Simulation summary

## cubic WC (space group F4̄3m, No. 216)
PBEsol results
volume per atom: 12.7 Å3/atom
measured: WC (P-6m2): volume = 10.38 Å³/atom (diffraction)